[HSE06] L21 ScCo2Sn, (001) biaxial strain, ε = -1.5% (remark: doubtful; without LO-TO splitting): highest zone-center phonon = 268 cm⁻¹
[rVV10] Re3S4SeTe (#8): density of states within about 0.4 eV of the Fermi level = 0.473 states/eV per atom
[PBEsol] NbZn2 (#191): volume = 15 Å³ per atom; vs observed: NbZn2 (P63/mmc): volume 15.02 Å³/atom (diffraction)
[SevenNet-0 (machine-learned potential)] Co2NiGa3 (P4/mmm) (remark: doubtful: it relaxed to a cell whose proportions differ from the given one's by over 8%): volume = 12 Å³ per atom
[MS0] BaNi2Si2O7 (I4/mmm) (remark: not the ground state): largest spin moment on one atom = 1.691 μB
[r2SCAN] KAlS2 (#15): formation energy = -1.5 eV per atom
[PBEsol] Sn4AsIBr4 (Cm): transverse speed of sound in a polycrystal = 1.343 km/s, elastic Debye temperature = 138.8 K
[HSE06] PdPt2Bi2 (#166), (0001) biaxial strain, ε = +1%: calculated band gap = 0.0 eV
[LDA] WCoPt (#44): volume = 13 Å³ per atom
[r2SCAN] Mg6SO3Se2 (P1): lattice constant a = 6.189 Å, lattice constant b = 6.218 Å, lattice constant c = 6.414 Å, density = 3.070 g/cm³, mean distance to the nearest neighbour = 2.112 Å, shortest distance from S to its first shell of neighbours = 2.368 Å
[PET-MAD-S 1.6 (machine-learned potential)] SrTiO3 (#11): volume = 16 Å³ per atom; vs observed: SrTiO3 (Pm-3m): volume 11.85 Å³/atom (diffraction)
[PBEsol] Ac2Se2Te (#164): volume = 34 Å³ per atom
[PBEsol] Sn2Si3C3 (#6), (100) biaxial strain, ε = +0.5%: lowest optical phonon at the zone centre (negative if imaginary) = 75.53 cm⁻¹
[r2SCAN] PbGa2S2Se2 (#66): volume = 25 Å³ per atom
[WC] CoSn2 (#225), (001) biaxial strain, ε = -0.5%: volume = 19 Å³ per atom; vs observed: unstrained CoSn2 (I4/mcm): volume 18.42 Å³/atom (diffraction)
[PBEsol] BaAgO2 (#12), keeping the SrAgO2 lattice: highest zone-centre vibration of the computed cell = 617.8 cm⁻¹
[PET-MAD-S 1.6 (machine-learned potential)] CuAlSSe (#24): volume = 20 Å³ per atom
[LDA] BAl3P2As2 (#25): hole mass (harmonic mean over directions) = 0.293 m_e
[PET-MAD-S 1.6 (machine-learned potential)] W3Al2Si4 (#5) (remark: without LO-TO splitting): highest zone-center phonon = 437 cm⁻¹
[HSE06] Rb2VBr4I2 (#12) (remark: doubtful: the cell isn't fully relaxed): largest spin moment on one atom = 1.198 μB
[r2SCAN] HfTi3Si2C6 (#156), (0001) biaxial strain, ε = -0.75% (remark: without LO-TO splitting): highest zone-center phonon = 815 cm⁻¹
[PBEsol] brownmillerite Sr2In2O5 (#46), (100) biaxial strain, ε = -2.4%: calculated band gap = 0.9 eV
[SevenNet-l3i5 (machine-learned potential)] Al6TeO12 (#148): bulk modulus = 199 GPa
[HSE06] TiTa4 (#166), (0001) biaxial strain, ε = -1.2%: density of states within about 0.2 eV of the Fermi level = 1.064 states/eV per atom, energy relative to the unstrained cell = 6.017 meV/atom, mean in-plane stress, positive in tension = -4.379 GPa
[r2SCAN+rVV10] spinel MgV2O4, under uniaxial strain of +1.6% in the [001] direction (remark: not the ground state): volume = 10 Å³ per atom; vs observed: unstrained MgV2O4 (Fd-3m): volume 10.66 Å³/atom (diffraction)
[PBEsol] YSc2In3S6 (#12): bulk modulus = 52 GPa
[r2SCAN] Cd4HgSe5 (#160): electron effective mass = 0.06 electron masses
[HSE06] AgCuAl6 (#225): calculated band gap = 0.0 eV
[PET-MAD-S 1.6 (machine-learned potential)] LiInTe2 (#166) (remark: without LO-TO splitting): highest zone-center phonon = 237 cm⁻¹
[r2SCAN] In5AlAs6 (P3m1), -2.25% uniaxial strain along [1-100] (remark: without LO-TO splitting): highest zone-center phonon = 358 cm⁻¹
[PBEsol] InGaAlAs3 (#156): shear modulus (Hill average) = 35.08 GPa, Young's modulus (Hill average) = 89.10 GPa, elastic constant C11 = 116.1 GPa, elastic constant C12 = 40.03 GPa, elastic constant C13 = 34.82 GPa
[r2SCAN] TaNb (Fd-3m): density of states within about 0.2 eV of the Fermi level = 1.347 states/eV per atom, mean Fermi velocity = 5.631 10⁵ m/s, Drude plasma energy (mean over directions) = 8.901 eV, resistivity times mean free path, ρλ (mean over directions) = 4.194 10⁻¹⁶ Ω m²